First-principles data

Mg4As2Te [Fd-3m, No. 227] was studied in HSEsol, of the electrons alone, at long wavelengths, where its birefringence equals 0.000 and its optical refractive index equals 2.576.
iron orthovanadate-I was studied in HSE06, on the structure from r²SCAN+U, of the electrons alone, at long wavelengths, where its birefringence equals 0.069 and its optical refractive index equals 2.121.
Within r²SCAN+U, of the electrons alone, at long wavelengths, Ga2V4O13 [C2/m] is found to have a birefringence of 0.298 and an optical refractive index of 2.354.
manganese hexafluorozirconate (MnZrF6) [R-3, No. 148] was studied in PBEsol+U, of the electrons alone, at long wavelengths (remark: relaxed again into space group Fm-3m, with a volume 22% larger than its try's), where its birefringence equals 0.000 and its optical refractive index equals 1.467.
In the lab, Y2Ti2O7 (Fd-3m) shows a refractive index of 2.34 (quoted bulk value). Y2Ti2O7 [P-1] was studied in r²SCAN, of the electrons alone, at long wavelengths, where its birefringence equals 0.071 and its optical refractive index equals 2.202.
hexagonal perovskite Ba5Ta4O15 was studied in r²SCANh, of the electrons alone, at long wavelengths, where its birefringence equals 0.105 and its optical refractive index equals 2.052.
Within HSEsol, of the electrons alone, at long wavelengths, MgSnAsP [I212121, No. 24] is found to have a birefringence of 0.097 and an optical refractive index of 2.925.
CdAlSiAs3 [C2221] was studied in HSEsol, of the electrons alone, at long wavelengths, where its birefringence equals 0.014 and its optical refractive index equals 3.139.
Within HSEsol, of the electrons alone, at long wavelengths, hafnium monosilicide (HfSi) [F-43m, No. 216] is found to have a birefringence of 0.000 and an optical refractive index of 4.254.
Within HSE06, of the electrons alone, at long wavelengths, CaGe2(BO3)2 [R-3, No. 148] is found to have a birefringence of 0.122 and an optical refractive index of 1.745.
Within HSE06, of the electrons alone, at long wavelengths, HgGe2Si2O7 [P-1, No. 2] is found to have a birefringence of 0.283 and an optical refractive index of 1.698.
Within r²SCAN, of the electrons alone, at long wavelengths, Th3Ni3Sb4 [I-43d, No. 220] is found to have a birefringence of 0.000 and an optical refractive index of 4.845.
Cs3Li2ScCl2F6 [P-3m1, No. 164] was studied in r²SCAN, of the electrons alone, at long wavelengths, where its birefringence equals 0.024 and its optical refractive index equals 1.528.
Within HSE06, on the structure from r²SCAN, of the electrons alone, at long wavelengths, YRuO4 [P21/c, No. 14] is found to have a birefringence of 0.291 and an optical refractive index of 2.665.
Within r²SCAN, of the electrons alone, at long wavelengths, Mg3Cd4SnTe8 [R3m, No. 160] is found to have a birefringence of 0.157 and an optical refractive index of 2.698.
Within r²SCAN, of the electrons alone, at long wavelengths, Si2B7P7 [R3m, No. 160] is found to have a birefringence of 0.088 and an optical refractive index of 3.093.